Simulation summary

| formula | symmetry | system | measured | method | remark | result |
|---|---|---|---|---|---|---|
| orthorhombic lanthanum scandate | - | - | band gap 6.0 eV (onset of optical conductivity) | DD-RSH-CAM | - | calculated lowest direct bandgap 7.358 eV |
| lonsdaleite germanium | - | - | - | BEEF-vdW | - | calculated band gap Eg 0.00 eV |
| trigonal cesium potassium iodide (CsK2I3) | P-3m1 | - | - | PET-OMat-S (machine-learned potential) | - | elastic constant C44 7.04 GPa; Poisson's ratio (Voigt–Reuss–Hill average) 0.284; polycrystalline longitudinal sound velocity 2.220 km s⁻¹; polycrystalline shear wave velocity 1.219 km s⁻¹; θD from elastic constants 109.2 K |
| orthorhombic CdZn3Te2Se2 | Amm2 | - | - | LDA | - | cell volume per atom 25.9 A^3/atom |
| rhombohedral Nb2V3Al intermetallic | R-3m | (11-20) plane strained biaxially by -2.4% | - | r2SCAN | - | out-of-plane strain ε⊥ for the (11-20) orientation 2.575 % |
| CdHgTe2 | R3m | - | - | PET-OMAD-S (machine-learned potential) | without LO-TO splitting | ω_max(Γ) 149 1/cm |
| triclinic CaInGaTe2S2 | P1 | - | - | PET-MAD-S 1.6 (machine-learned potential) | - | heat of formation -1.00 eV atom⁻¹ |
| orthorhombic cesium rubidium potassium hydride (CsRb2KH4) | Cmmm | - | - | HSE06 | - | cell volume per atom 27.4 A^3/atom |
| tetragonal gallium aluminum arsenide (Ga2AlAs3) | I-4m2 | - | - | GW (G0W0@r2SCAN) | - | calculated band gap Eg 1.95 eV |
| tetragonal copper scandium aluminum selenide (Cu2ScAlSe4) | I-42m | (001) plane strained biaxially by +1.5% | - | vdW-DF3-opt1 | - | cell volume per atom 22.7 A^3/atom |
| monoclinic calcium rhodium carbide (Ca3RhC4) | C2/m | - | - | r2SCAN | - | lowest optical phonon frequency at Γ (imaginary shown as negative) 65.21 1/cm |
| hexagonal Ti2Zn intermetallic | P-62m | in the Ti2Al lattice | - | HSEsol | - | D(E) averaged from about 0.2 eV below to about 0.2 eV above EF 0.897 states/eV per atom |
| CdZnSi2P4 | I-4 | - | - | PBEsol | - | cell volume per atom 19.8 A^3/atom |
| tetragonal magnesium zinc oxide (Mg2ZnO3) | P4/nmm | - | - | HSE06+BSE | - | RI at 589 nm (incl. excitons) 1.873 |
| monoclinic Ra3SrCa2Se3Te3 | Cm | - | - | r2SCAN | - | low-frequency dielectric constant 12.2 |
| tetragonal LaAu2Cu2 intermetallic | I4/mmm | - | - | PET-OMat-S (machine-learned potential) | - | cell volume per atom 20.1 A^3/atom |
| rhombohedral Sb6WO12 | R-3 | - | - | AM05 | - | reciprocal of the direction-averaged inverse hole effective mass 1.178 m0 |
| Na2H2ClF3 | Pm | +4.5% biaxial strain in the (001) plane | - | PBEsol | - | strain energy per atom 6.279 meV/atom; mean in-plane stress σ∥ (positive = tensile) 1.383 GPa |
| orthorhombic magnesium silicon nitride | - | (100) plane strained biaxially by +2.25% | unstrained MgSiN2 (Pna21): band gap 5.6 eV (X-ray emission and absorption) | HISS | - | calculated band gap Eg 6.19 eV |
| monoclinic CaMg3H4As4 | P2 | - | - | TM | - | electron effective mass 0.22 m0 |
| monoclinic scandium tantalate | P2_1/c | - | - | r2SCAN | - | mean distance d_avg of the 6 nearest atoms from the Ta site 1.988 angstrom |
| Ta2CoNi3 | R-3m | - | - | r2SCAN-L | - | heat of formation -0.21 eV atom⁻¹ |
| tetragonal GaAl2P2Sb | I-4m2 | at 1 gigapascals | - | r2SCAN | - | relative change in volume ΔV/V0 -1.281 % |
| CdSiP2 | I-42d | +1.5% uniaxial strain along [100], other dimensions held | unstrained CdSiP2 (I-42d): band gap 2.2 eV | DD-PBE0 | - | calculated band gap Eg 1.90 eV |
| orthorhombic Nb4AsP3 | Pmm2 | (001) plane strained biaxially by -4.5% | - | r2SCAN | - | cell volume per atom 15.6 A^3/atom |
| rhombohedral InAlNSb | R3m | - | - | r2SCAN+SOC | - | calculated band gap Eg 0.00 eV |
| tetragonal Na2KPS4 | I-42m | - | - | HSE06 | doubtful: it includes the strain energy of another functional's geometry | heat of formation -1.02 eV atom⁻¹ |
| triclinic Cs2Ga2BrCl5 | P1 | - | - | DD-RSH-CAM | - | calculated band gap Eg 6.76 eV |
| trigonal GaGeO3 | P-31m | -3.6% strain applied along the [11-20] axis | - | r2SCAN | - | unit-cell parameter c 5.900 angstrom; volumetric mass density 5.160 g/cm^3; mean nearest-neighbour (NN) spacing 1.808 angstrom; minimum first-shell distance around O 1.772 angstrom; maximum first-shell bond length around oxygen 1.985 angstrom; mean strain normal to the load axis 1.110 % |
| Sc3In3TiSe8 | R-3m | - | - | PBEsol | - | elastic constant C44 28.92 GPa; Poisson's ratio (Voigt–Reuss–Hill average) 0.215; polycrystalline longitudinal sound velocity 3.859 km s⁻¹; polycrystalline shear wave velocity 2.324 km s⁻¹; θD from elastic constants 263.1 K |
| tetragonal MgNi2Al intermetallic | P4/mmm | - | - | HSE06 | - | D(E) averaged from about 0.2 eV below to about 0.2 eV above EF 0.254 states/eV per atom; Fermi-surface average of vF 10.25 10⁵ m/s |
| tetragonal lithium yttrium selenide (LiYSe2) | I4_1/amd | - | - | r2SCAN+D3(BJ)-ATM | - | heat of formation -1.97 eV atom⁻¹ |